Computed values

PET-OMat-S (machine-learned potential) run on AgCu3Zn4 (space group P4/mmm) finished: atomic volume = 13.8 Å³ per atom
PET-MAD-S 1.6 (machine-learned potential) run on Zr₂TiCo₂Si₃ (space group Cmc2₁), biaxial ε_∥ = +1%, (001) plane finished: atomic volume = 15.1 Å³ per atom
r²SCAN run on D1a WNi₄, +1.2% axial strain in the [110] direction finished: atomic volume = 11.4 Å³ per atom [experiment: unstrained WNi4 (I4/m): volume = 11.67 Å³/atom (diffraction)]
PET-OMAD-S (machine-learned potential) run on YZnPb (space group P6₃/mmc) finished: atomic volume = 23.3 Å³ per atom
HSE06+D3(BJ) run on C22H14N2 (space group P21/c) finished: atomic volume = 9.1 Å³ per atom [experiment: volume = 9.59 Å³/atom (293 K, diffraction)]
PBEsol run on PdF3 (space group R-3c), +3.6% biaxial strain in the (10-10) plane finished: atomic volume = 13.6 Å³ per atom [experiment: unstrained PdF3 (R-3c): volume = 12.78 Å³/atom (diffraction)]
MS0 run on NbMo₇ (space group P4/mmm), at p = 10 GPa finished: atomic volume = 15.3 Å³ per atom
PBEsol run on La₃YLu₂O₉ (space group P3m1), biaxial ε_∥ = -2%, (101̄0) plane finished: atomic volume = 14.2 Å³ per atom